We ran HSE on Bi2OS2 [Cmc2_1] and found that its computed widest DOS gap near the Fermi level EF is 2.047 eV and its computed energy separation between the highest filled and lowest empty states is 2.047 eV. Experimentally, Bi2OS2 (P4/nmm) has an optical gap of 0.99 eV (from a Tauc plot that assumes a direct transition, at an unstated temperature, by diffuse reflectance, on a powder). We ran r2SCAN0 on ordered HgS0.125Te0.875 [Fmm2] and found that its computed widest DOS gap near the Fermi level EF is 0.536 eV and its computed energy separation between the highest filled and lowest empty states is 0.536 eV.